Calculated properties

Calculations on AcHgBi2 [P4/mmm] with r²SCAN+rVV10 yield a formation energy per atom of -0.64 eV per atom. With G0W0 with the Bethe-Salpeter equation (from r²SCAN), we obtain for diopside (calcium magnesium disilicate) [C2/c] a calculated optical band gap (G0W0-BSE) of 7.78 eV, a lowest G₀W₀-BSE excitation energy at Q = 0 of 7.78 eV and a calculated binding energy of the exciton associated with the optical gap of 0.74 eV. Calculations on the (001) CaTi2Rh3 surface [P4/mmm] with r2SCAN yield a surface energy of 0.84 J/m^2. With r2SCAN, we obtain for LaYCu3 [Cmcm] a ρ_calc of 6.60 g/cm3, an E_hull (compound itself excluded from the hull) of 13 meV/atom, a cohesive energy per atom of 4.15 eV per atom and a density of states at the Fermi energy of 0.70 per eV per atom. Calculations on Ta3NbC4 [Cmmm] with r2SCAN yield a formation energy per atom of -0.68 eV per atom. Calculations on LiAgGa2 [F-43m] with r²SCAN+rVV10 yield a V/N of 15.8 Å^3/atom. Calculations on the (101) AgZn2InS4 surface [I-4] with r²SCAN+rVV10 yield a surface energy of 0.81 J/m^2. Calculations on ZrSnTe4 [Cmc2_1] with vdW-DF3-opt2 yield a V/N of 31.3 Å^3/atom. Calculations on Zn2MnTa2O8 [C2/c] with r2SCAN yield a bulk modulus B of 145 GPa. Calculations on Al5Sb3Te3 [Pmm2] with r2SCAN yield an optical dielectric constant calculated with r2SCAN of 8.43. With r²SCAN+rVV10, we obtain for Sc2Ta3Ge4 [P2_1/c] a V/N of 17.3 Å^3/atom. With r²SCAN+rVV10, we obtain for MoIn31Sn16S16 [P2] a ρ_calc of 5.22 g/cm3, an E_hull (compound itself excluded from the hull) of 116 meV/atom, a cohesive energy per atom of 3.26 eV per atom and a density of states at the Fermi energy of 0.00 per eV per atom. With r2SCAN, we obtain for Ti3Tc2Pd [P-3m1] a bulk modulus B of 204 GPa. With PBEsol, we obtain for the (103) surface of YRh2Ge2 [I4/mmm] a vacuum work function of 4.40 eV. Calculations on the (110) surface of CoMn2O4 (cobalt manganite) [I4_1/amd] with r²SCAN+U+rVV10 yield a surface energy of 1.48 J/m^2. Calculations on the (10-10) Zr5BSb3 surface [P6_3/mcm] with r2SCAN yield a vacuum work function of 4.10 eV. With r2SCAN, we obtain for Mg3BN3 (magnesium boronitride) [P4/mmm] a ρ_calc of 2.80 g/cm3, an E_hull (compound itself excluded from the hull) of 65 meV/atom and a cohesive energy per atom of 4.66 eV per atom. Experiment gives Mg3BN3 (tetragonal, high-pressure phase) a density of 2.75 g/cm³. With r2SCAN, we obtain for HgGa4Sb4Te [R3m] a formation energy per atom of -0.22 eV per atom. With r2SCAN, we obtain for the (111) surface of Ba2Nd2Fe4O11 [Cmmm] a surface energy of 1.14 J/m^2. Calculations on Mg2PtSn [Pbca] (non-spin-polarized) with r2SCAN yield a ρ_calc of 7.70 g/cm3, a cohesive energy per atom of 3.70 eV per atom and a density of states at the Fermi energy of 0.311 per eV per atom. With r²SCAN+rVV10, we obtain for the (110) surface of C6O3N6 [P21] a surface energy of 0.18 J/m^2. Calculations on the (01-12) surface of MoB3 (molybdenum triboride) [R-3m] with r2SCAN yield a surface energy of 2.77 J/m^2. Calculations on zinc blende cadmium(II) sulfide [F-43m] with r²SCAN+rVV10 yield a formation energy per atom of -0.79 eV per atom. When CdS (F-43m) is measured, the formation enthalpy is -148 kJ/mol, or -0.765 eV per atom (give or take 0.022, at 298 K, by oxide melt solution calorimetry). With r2SCAN, we obtain for La3N2 [R-3m] a magnetic moment per atom of 0.00 Bohr magnetons per atom.